Calculated properties

formula	symmetry	system	theory	remark	theoretical Eg (direct) [eV]	lab value
Ba3SiS	P3m1	at a pressure of 2 GPa	HSE06@PBE	-	0.936	-
matlockite-type SrFCl	P4/nmm	+3% uniaxial strain along [100]	r2SCAN	-	6.492	-
α-Ga2O3	R-3c	under biaxial strain of +0.5% in the (0001) plane	HSE06@PBE	-	4.035	unstrained Ga2O3 (α (corundum), R-3c): smallest direct gap = 5.3 eV
GeSi5N8	Pm	-2% uniaxial strain along [100]	HSE06@PBE	-	5.611	-
CdCl2	P42/nmc	-	PBE0	-	4.843	CdCl2 (R-3m): band gap = 6.4 eV (single crystal, near-normal-incidence reflectance)
HfSnSi2O8	I-4m2	under biaxial strain of -1% in the (110) plane	PBEsol	-	2.975	-
HGaO2	Pnnm	-	LDA	-	3.006	HGaO2 (α, Pnma): optical gap = 5.27 eV (direct allowed transition, sol-gel dip-coated film on quartz, UV-VIS absorption)
MgZnTe2	P-4m2	-	B3LYP	-	2.862	-
cubic CdF2	-	-	GW (G0W0 from PBE)	-	6.368	smallest direct gap = 8.4 eV
Hf2TiSiO8	I-4m2	+2.4% uniaxial strain along [110]	HSE03	-	5.264	-
spinel Sn3N4	Fd-3m	-	PBEsol	-	0.489	band gap = 1.6 eV (powder, soft X-ray absorption and emission spectroscopy)
CdSn4SSe4	Imm2	-	PBE	-	0.324	-
InSc3O6	Cm	under biaxial strain of +1.2% in the (010) plane	r²SCAN+rVV10	-	4.027	-
Ba2Li2CS	P-6m2	-	r²SCAN+rVV10	-	0.848	-
T2-phase NaNbO3	-	-	GW (G0W0 from PBE)	-	3.217	NaNbO3 (Pbcm): smallest direct gap = 4.45 eV (295 K, spectroscopic ellipsometry)
ZnCdSn2O6	Cm	-	PBE0@PBE	-	3.264	-
NaBiO2	P63/mmc	on the lattice of AgBiO2	LDA	-	1.688	-
ScGaAl2O6	R3	-	r2SCAN	-	5.395	-
GeSi2	P-3m1	under biaxial strain of +1.2% in the (0001) plane	GW (G0W0 from PBE)	-	1.461	-
tetragonal ZrOS	P4/nmm	under biaxial strain of +2% in the (001) plane	GW (G0W0 from PBE)	-	1.956	-
HfSTe	-	two-dimensional structure, biaxial strain ε∥ = -0.5%	HSE06	doubtful: the gap is so narrow that the bands may be crossed or inverted	1.009	-
MgSiAs2O8	Amm2	ε_[010] = +2%, uniaxial	HSE06@PBE	-	4.139	-
Ga2TeSe	-	two-dimensional structure	r2SCAN	-	1.731	-
HfZrS2Se2	P-3m1	-	HSEsol	-	1.683	-
Cd2SeTe	P3m1	under biaxial strain of +2.4% in the (0001) plane	HSE06@PBE	-	0.832	-
Sr4ZrTi3O12	Pmmm	at a pressure of 2 GPa	HSE03	-	3.301	-
rock-salt RbI	-	-	HSE06@PBE	-	4.739	band gap = 6.1 eV (rocksalt)
Mg2CdHgTe4	Cm	under biaxial strain of +2% in the (010) plane	GLLB-SC	-	1.581	-
HfTi3O8	Pm	+2% biaxial strain in the (001) plane, other dimensions held	HSEsol	-	4.413	-
ZrTiS4	P-3m1	+3.6% shear strain between [0001] and [1-100]	PBEsol+U	doubtful: the gap is so narrow that the bands may be crossed or inverted	0.452	-
GeSi5	I-4m2	at 1 GPa	PBE0@PBE	-	1.736	-
C3Si	P-4m2	-	r2SCAN	-	2.160	-